Calculations on SrThSb (space group I4/mmm, tetragonal) (face: (0 0 1)) with r2SCAN+rVV10 yield a contribution of {001} to the surface area of the equilibrium crystal shape (ECS) of 43 %.

With HSE06, we obtain for Li2BaCaH6 (space group I-42m, tetragonal) a calculated smallest direct gap of 2.99 eV.

Calculations on BP, doped with 10^18.87 cm⁻³ Be, grown at 1100 °C with anion share 0.4 with VASP (PBEsol with hybrid band edges) (remark: in holes, at the solubility limit) yield a log10 of the maximum achievable doping in cm⁻³ of 18.79.

Calculations on Al2O3: α-Al2O3 with 1 C and 1 N added, and 1 Al and 2 O removed, structure ee35d2 with our DFT code (PBEsol) yield an E_rel (start = 0) of -0.60 eV.

With PBE, we obtain for Ba2Ru (space group P-3m1, trigonal) a mass per unit volume of 5.00 g/cc, a formation energy with respect to competing phases of 535 meV atom⁻¹, an E_coh of 2.97 eV/atom and a D(EF) of 1.68 per eV per atom.

Calculations on Nb10Ni2Sn6O (space group P-62m, hexagonal) (NM calculation) with r2SCAN yield an atomic volume of 17.8 Å3/atom.

With r2SCAN+rVV10, we obtain for K2LiP (space group P6_3/mmc, hexagonal) an atomic volume of 26.8 Å3/atom.

When CuAlS2 (chalcopyrite, I-42d) is measured, the band gap is 3.49 eV. Calculations on CuAlS2 (copper aluminum sulfide) (space group Pmc2_1, orthorhombic) with HSE06 yield a calculated smallest direct gap of 2.97 eV.

With PBEsol, we obtain for the SiO2(0.7 nm)/HfO2(1.8 nm)/WC heterostructure whose capping and oxygen planes respectively contain 1 Sc and 3 N atoms a work of separation (WoS) of 7.67 J/m^2.

With r2SCAN, we obtain for K2ThH6 (space group P-62m) an atomic volume of 15.7 Å3/atom.

With VASP (PBEsol), we obtain for Cd-doped InP (2×10¹⁴ cm⁻³) under +0.6% strain an impurity ionization energy of 36.1 meV and a dopant freeze-out temperature of 58.9 K.

Experiment gives Zn2GeO4 (R-3) a density of 4.823 g/cm³. With r2SCAN, we obtain for Zn2GeO4 (space group Imma) a mass per unit volume of 6.08 g/cc, a formation energy with respect to competing phases of 27 meV atom⁻¹ and an E_coh of 4.32 eV/atom.

Calculations on KAu5 (space group P6/mmm) with PBE yield an E_f of -0.23 eV/atom.

Calculations on interstitial H in W5SiB2 (space group I4/mcm) with r2SCAN yield an E_bind (single H interstitial) of -0.65 eV, a relaxation volume of one H interstitial of 2.1 Å3 and a change in total cell magnetisation on addition of one hydrogen atom of 0.00 Bohr magnetons.

With r2SCAN, harmonic, we obtain for Cs2Mg2(SO4)3 (space group P2_13, cubic) a frequency of the lowest-lying optic mode at the Brillouin-zone centre (r²SCAN, imaginary taken as negative) of 56 1/cm, a highest Γ-point phonon frequency without LO-TO splitting (r2SCAN) of 1221 1/cm, an ω_min at cell-doubling q-points (r2SCAN, negative if imaginary) of 43 1/cm, a largest-magnitude imaginary frequency in the r2SCAN phonon spectrum (shown as negative, 0 if none) of 0 1/cm, a highest lattice vibrational frequency from the r2SCAN meta-GGA of 1234 1/cm and a centre of gravity of the r²SCAN vibrational density of states of 470 1/cm.

With r2SCAN, we obtain for PrMgGe (space group P4/nmm, tetragonal) (remark: 4f moments left out) a maximum local magnetic moment of 0.30 Bohr magnetons, a volume magnetization μ0M of 0.13 T, a magnitude of the spin polarisation of the Fermi-level density of states of 15 % and an E(lowest non-FM order) − E(FM) of 21.4 meV per magnetic atom.

With r2SCAN+rVV10, we obtain for TlPb2BrCl6 (space group C2/m, monoclinic) a mass per unit volume of 5.35 g/cc, a formation energy with respect to competing phases of 35 meV atom⁻¹ and an E_coh of 2.96 eV/atom.

With r2SCAN, we obtain for Bi2Si3O6(BO3)2 (space group I2_13, cubic) a net spin moment of 0.00 μB per atom.

With r2SCAN, we obtain for RbBaF3 (space group Pnma, orthorhombic) an atomic volume of 22.9 Å3/atom.

With r2SCAN, we obtain for TbNiBi (space group F-43m) an E_f of -0.78 eV/atom.

Calculations on NaLi2Au (space group Fm-3m) with LDA yield a mass per unit volume of 5.89 g/cc and a D(EF) of 0.32 per eV per atom.

Calculations on MgPtF6 (space group R-3, rhombohedral) with r2SCAN yield an atomic volume of 12.2 Å3/atom.

Experimentally, MgTiO3 (R-3) has a formation enthalpy of -1573 kJ/mol (geikielite, rhombohedral, 298 K). Calculations on geikielite (MgTiO3) (space group R-3) with r2SCAN+rVV10 yield an E_f of -3.29 eV/atom.

In the lab, NaPt3O4 (Pm-3n) shows a volume of 11.51 Å³/atom (diffraction). With r2SCAN+rVV10, we obtain for NaPt3O4 (space group Pm-3n, cubic) an atomic volume of 11.5 Å3/atom.